DFT results

Experiment gives PrNi (Cmcm) a volume of 22.06 Å³/atom (diffraction). According to r2SCAN, CrB-type PrNi has a volume per atom of 22.3 Å3/atom.